DFT results

When GeAs2Te4 in R-3m is calculated with HISS, the theoretical largest energy gap near the Fermi level is 0.569 eV and the theoretical energy gap between occupied and unoccupied states is 0.569 eV.
We ran DFT (r2SCAN) on Ce2SO3 in Pn-3m, cubic and found that its cell volume per atom is 16 A^3/atom.
When the (10-11) face of Co3Al4 in R-3m, rhombohedral (film 3.4 angstroms in thickness) is calculated with r2SCAN+rVV10, the surface energy is 2.3 J/m2.
When baddeleyite-type scandium oxyfluoride is calculated with DFT (r2SCAN), the smallest interatomic separation is 2.073 Å.
When Mn substituting for Mo in TiTa2Mo6 in P-31m (1 in 18) is calculated with r2SCAN+rVV10, the density of electronic states g(E) within roughly 0.4 eV on either side of the Fermi level is 0.641 states/eV per atom.
We ran rVV10 on a Si_S center in gallium(II) sulfide in R-3m, rhombohedral (1 in every 14 substituted) (remark: doubtful) and found that its theoretical largest energy gap near the Fermi level is 0.245 eV. In experiments on GaS (3-layer polytype, R-3m), the band gap is 2.55 eV (film, room-temperature photoluminescence).
We ran mBEEF on a V_Al (q = 0) center in barium aluminate in Ama2, orthorhombic (calculated in a cell of 42 atoms) and found that its total spin magnetic moment of the cell is 3 μ_B and its largest on-site spin moment is 0.676 μ_B.
When Cu3NiV4O14 in P1, triclinic is calculated with DFT (r2SCAN) (remark: doubtful), the m_h* (harmonic average over directions) is 3.423 m₀.
When NaInO2 in R-3m is calculated with PET-OMat-S (machine-learned potential), the cell volume per atom is 13 A^3/atom.
When a V_Mg (q = 0) center (next to 7 Ag and 1 Au) in Mg3AuAg2 in P-3m1, trigonal (36-atom cell, chemical potentials of the pure elements) is calculated with PET-OMAD-S (machine-learned potential), the energy of formation is 1.5 eV.
We ran Hartree-Fock on a Ga_Zn center in ordered Mg0.5Zn0.5S in Pmc21, orthorhombic (1 in every 8 substituted) and found that its total spin magnetic moment of the cell is 1 μ_B and its largest on-site spin moment is 0.383 μ_B.
When CuBi4Te7 in P-3m1, trigonal is calculated with DFT (LDA), the density of electronic states g(E) within roughly 0.4 eV on either side of the Fermi level is 0.431 states/eV per atom.
When W3S4Te2 in Cm, monoclinic is calculated with HSE06+D3(BJ), the conduction-band effective mass is 0.49 m₀.
We ran DFT (r2SCAN) on NiCoAl5 in P4/mmm and found that its length of lattice vector a is 4.010 Å, its unit-cell edge length c is 6.109 Å, its density ρ is 4.268 g/cc, its average nearest-neighbour interatomic distance is 2.470 Å and its mean Ni–neighbor distance (12 nearest neighbors) is 2.718 Å.
When a neutral O vacancy in GdNi2O4 in I41/a (28-atom cell, from the pure elements) is calculated with DFT (r2SCAN) (remark: doubtful: it includes the strain energy of another functional's geometry), the energy of formation is 3.4 eV.
We ran r2SCAN+SOC on a Bi_Sb center (4-fold site) in La2Pd4AuSb3 in C222, orthorhombic (1 in every 9 substituted) (remark: doubtful: it includes the strain energy of another functional's geometry) and found that its ΔE_sub is 0.7 eV.
We ran DFT (r2SCAN) on the (010) face of cadmium telluride in Pbca, orthorhombic (film 9.2 angstroms in thickness) and found that its CBM depth below vacuum is 3.6 eV. Measurements on CdTe (zinc blende, F-43m) find an electron affinity of 4.3 eV.
We ran DFT (r2SCAN) on the (110) face of Sc8C2N3 in C2/m, monoclinic (film 16.6 angstroms in thickness) and found that its WF is 3.2 eV.
When the (100) surface of CaAuCuGe2 in I-4m2 (4.2 Å film) is calculated with HSE03 (remark: doubtful: it includes the strain energy of another functional's geometry), the surface energy is 0.9 J/m2.
We ran TASK on YGaI4 in C2/m, monoclinic (remark: doubtful) and found that its conduction-band effective mass is 1.25 m₀.
We ran DFT-PBEsol on a Te_Se (q = 0) center in Sc6PTe3Se2 in C2/m, monoclinic (calculated in a cell of 36 atoms) and found that its density of electronic states g(E) within roughly 0.4 eV on either side of the Fermi level is 0.465 states/eV per atom.
We ran DFT (r2SCAN) on the (110) face of ordered Ta1.5Nb0.5Mo in P4/mmm, tetragonal (film 6.8 angstroms in thickness) and found that its WF is 4.7 eV.
When Al2GaS3 in C2/m, monoclinic is calculated with rev-vdW-DF2 (remark: doubtful), the conduction-band effective mass is 0.70 m₀.
We ran TPSS on Al7P3As3Sb in Imm2, orthorhombic and found that its theoretical largest energy gap near the Fermi level is 0.912 eV and its theoretical energy gap between occupied and unoccupied states is 0.912 eV.
When the (101) surface of SrGaAlSe4 in P4/nbm (12.0 Å film) is calculated with PBEsol+D3, the ionization energy is 5.6 eV.
We ran PBEsol+DMFT on a (11-20) film of VTlF2 (about 10 Å thick (on the ordered crystal's own axes)) and found that its largest persistent d-electron local moment in the paramagnet is 2.986 μ_B and its maximum short-time (τ = 0) d-shell moment is 3.015 μ_B.
We ran DFT-PBEsol on a V_Fe (q = 0) center (site 5 of 7) in MnFe11Pt2Pd2 in Amm2, orthorhombic (calculated in a cell of 32 atoms) and found that its average nearest-neighbor outward relaxation at the defect site is -0.033 Å and its largest displacement magnitude among host-lattice atoms is 0.181 Å.
We ran EAM (force field) on Zr6PtPd in I4/mmm, tetragonal and found that its Hill shear modulus is 23.94 GPa, its Young's modulus (Voigt–Reuss–Hill average) is 67.32 GPa, its c11 is 171.8 GPa, its c12 is 66.66 GPa, its c13 is 118.5 GPa and its c33 is 126.3 GPa.
When a V_Al (q = 0) center (5-fold site) in La2Zn4Al3Si in P-4m2, tetragonal (40-atom cell, chemical potentials of the pure elements) is calculated with PET-MAD-S 1.6 (machine-learned potential), the energy of formation is 0.9 eV.
When a V_Hg (q = 0) center in mercury sulfide in P42/mnm, tetragonal (calculated in a cell of 32 atoms) is calculated with DFT (r2SCAN), the average nearest-neighbor outward relaxation at the defect site is -0.135 Å and the largest displacement magnitude among host-lattice atoms is 0.205 Å.
When a N_C (q = 0) center in Cs2FeNiC6N6 in Fm-3m, cubic (calculated in a cell of 32 atoms) is calculated with DFT-PBEsol, the theoretical largest energy gap near the Fermi level is 0.814 eV and the theoretical energy gap between occupied and unoccupied states is 0.000 eV.
When delafossite YCuO2 in R-3m is calculated with DD-r2SCANH, the theoretical largest energy gap near the Fermi level is 4.566 eV and the theoretical energy gap between occupied and unoccupied states is 4.566 eV. Experiment gives YCuO2 (phase not stated) an optical gap of 3.5 eV.